Calculated properties

According to DFT-LDA, AlSI [#11] has a V/N of 28 Å³ per atom.
According to DFT (PBEsol), PtRu [#166] has a V/N of 14 Å³ per atom.
According to HSE12s, CoIn2 [#70] has a V/N of 18 Å³ per atom. Experimentally, CoIn2 (Fddd) has a volume of 18.46 Å³/atom (diffraction).
According to optB88-vdW, ordered SrCuSi0.5Ge1.5 [#38] has a V/N of 21 Å³ per atom.